Calculated properties

PaSi [Cmcm] by r2SCAN meta-GGA → volume per atom 21 Å^3/atom
Hg3Te2Cl2 [I213] by r2SCAN meta-GGA → volume per atom 30 Å^3/atom; vs observed: volume = 29.01 Å³/atom (diffraction)
Al5Mo [R-3c] by r2SCAN meta-GGA → volume per atom 15 Å^3/atom; vs observed: volume = 15.47 Å³/atom (diffraction)
SrBr2 [Pnma] by r2SCAN+rVV10 → volume per atom 34 Å^3/atom; vs observed: volume = 37.65 Å³/atom (diffraction)
Re3In2Se6 [C2/c] by r2SCAN meta-GGA → volume per atom 24 Å^3/atom
L10 FeNi [P4/mmm] by r2SCAN meta-GGA → volume per atom 11 Å^3/atom; vs observed: volume = 11.49 Å³/atom (diffraction)
Cu3TeI [P2_13] by r2SCAN+rVV10 → volume per atom 23 Å^3/atom
In2PdRh [Fm-3m] by r2SCAN meta-GGA → volume per atom 17 Å^3/atom
ScZnKTe3 [Cmcm] by r2SCAN meta-GGA → volume per atom 31 Å^3/atom
Au9Mg [P-3m1] by r2SCAN meta-GGA → volume per atom 17 Å^3/atom
Al2In2ZnO7 [R3m] by r2SCAN meta-GGA → volume per atom 11 Å^3/atom
TaTl2CsTe4 [I-42m] by r2SCAN+rVV10 → volume per atom 39 Å^3/atom